DFT results

formula & symmetry & system & method & remark & result & expt. \\
\hline
Ge5SSe2Te2 & R3m & +2% biaxial strain in the (0001) plane, other dimensions held & DFT (PBEsol) & - & calculated minimum direct band gap 0.435 eV & - \\
PbMg3SeTe3 & P3m1 & - & HSE06 hybrid DFT & - & calculated energy band gap 2.02 eV & - \\
Li4CdN2 & R-3m & - & DFT (PBEsol) & - & long-wavelength index of refraction (isotropic average) 2.617 & - \\
tetragonal ordered Sn0.1Ge0.3Si0.6 & I-4m2, #119 & [110] axis strained uniaxially by -1% & PET-MAD-S 1.6 (machine-learned potential) & - & min. optical phonon freq. at Γ (imag. as negative) 67.13 1/cm & - \\
tetragonal PdNiSn4 & P4/mmm, #123 & - & DFT (PBEsol) & - & min. optical phonon freq. at Γ (imag. as negative) 71.36 1/cm & - \\
orthorhombic Ta5Pt & Cmmm, #65 & - & DFT (PBEsol) & - & min. optical phonon freq. at Γ (imag. as negative) 100.4 1/cm & - \\
tetragonal BaZn4GeSi2 & P4/mmm, #123 & - & WC & - & volume per atom 18.9 Å3/atom & - \\
monoclinic Cs2HgGeS4 & C2, #5 & fixed Cs2HgSnS4 cell & TPSSh & - & calculated minimum direct band gap 2.813 eV & - \\
cubic Zr3InB & Pm-3m, #221 & - & DFT (PBEsol) & without LO-TO splitting & highest Γ-point phonon frequency 613 1/cm & - \\
tetragonal HfNi4 & I4/m, #87 & - & HSE06 hybrid DFT & without LO-TO splitting & highest Γ-point phonon frequency 237 1/cm & - \\
Ti3GaC2 MAX phase & - & - & r2SCAN meta-GGA & - & ρ_ph(300 K) in the ab plane 13.51 micro-ohm cm; phonon resistivity ρ_ph parallel to c at room temperature 73.79 micro-ohm cm; e-ph coupling constant 0.226; electron mean free path at room temperature 10.42 nm & - \\
monoclinic Hf2SnSSe5 & Cm, #8 & [010] axis strained uniaxially by +2% & r²SCAN+D3(BJ) & - & volume per atom 25.7 Å3/atom & - \\
monoclinic NbTaC & P21/m, #11 & - & vdW-DF2 & - & volume per atom 14.8 Å3/atom & - \\
rhombohedral LaCuZn2 & R3m, #160 & fixed LaPtZn2 cell & rMS-RPBEl & - & near-Fermi-level density of states (DOS, window half-width ≈ 0.2 eV) 0.760 states/eV per atom; avg. Fermi velocity v_F 3.621 10⁵ m/s & - \\
tetragonal LaYCu2O2Te2 & P4mm, #99 & - & HSE06 hybrid DFT & - & calculated minimum direct band gap 2.422 eV; hole conductivity effective mass (directional harmonic mean) 0.416 m₀; Voigt–Reuss–Hill shear modulus 30.27 GPa; E_VRH 79.92 GPa; elastic tensor component C11 153.7 GPa; elastic tensor component C12 42.62 GPa & - \\
orthorhombic nickel disulfide & Pnnm, #58 & fixed NiSe2 cell & DFT-LDA & without LO-TO splitting & highest Γ-point phonon frequency 333 1/cm & unstrained NiS2 (Pa-3): highest zone-centre phonon = 490 cm⁻¹ (Raman) \\